Computed values

Compound  Symmetry  Case  Method  Remark  Result  experiment
VPO5 (vanadyl phosphate)  P4/nmm  -  HSE06+D3  -  average volume per atom 11.8 Å³/atom  VPO5 (Pnma): volume = 11.87 Å³/atom (diffraction)
AlSeAt  C2/m  neutral At interstitial, 36-atom cell  DFT-LDA  -  net spin magnetic moment per cell 1 μ_B; maximum local spin moment 0.352 μ_B  -
PtCo2W(100) surface  I-4m2  film thickness 7.3 Å  r2SCAN meta-GGA  -  density of electronic states g(E) within roughly 0.2 eV on either side of the Fermi level 0.740 states/eV per atom; spin polarization near the Fermi level -12.62 %; maximum local spin moment 1.918 μ_B  -
MoNbSe4  -  neutral Nb monovacancy in a sheet, calculated in a cell of 36 atoms  optB86b-vdW  -  work function Φ 5.37 eV  -
Cu2GeSe3  Cmc21  (100) surface, 17.5 Å film  SevenNet-0 (machine-learned potential)  -  surface formation energy 0.19 J/m2  -
Pt2MgCa2(100) surface  Immm  film thickness 6.4 Å  GGA-PBEsol  -  surface formation energy 1.13 J/m2  -
AlCuNiIr(110) surface  F-43m  film thickness 4.1 Å  HISS  -  density of electronic states g(E) within roughly 0.2 eV on either side of the Fermi level 0.477 states/eV per atom  -
InRh2Y3(110) surface  P4/mmm  film thickness 9.5 Å  r²SCAN+rVV10  doubtful  density of electronic states g(E) within roughly 0.2 eV on either side of the Fermi level 0.709 states/eV per atom  -
Mn2CoAl  F-43m  Ag substituting for Mn (next to 4 Co and 4 Mn), 1 in 16  r²SCAN+rVV10  doubtful: the run may have ended in a false, metastable or unconverged electronic or spin state  ΔE_sub 1.37 eV  -
RhTaSi(100) surface  Pnma  film thickness 9.5 Å  r2SCAN meta-GGA  -  surface formation energy 3.18 J/m2  -
ordered WS1.5Te0.5  Cm  freestanding sheet, 1L nanosheet  r²SCAN-L  -  calculated lowest direct band-gap energy E_dir 1.661 eV  -
Sn2Pb5Se7  Immm  neutral Sn on the Se site (site 4 of 4), calculated in a cell of 28 atoms  r2SCAN meta-GGA  -  mean radial displacement of the defect's first coordination shell (positive outward) 0.011 Å; maximum host-atom displacement Δr_max 0.108 Å  -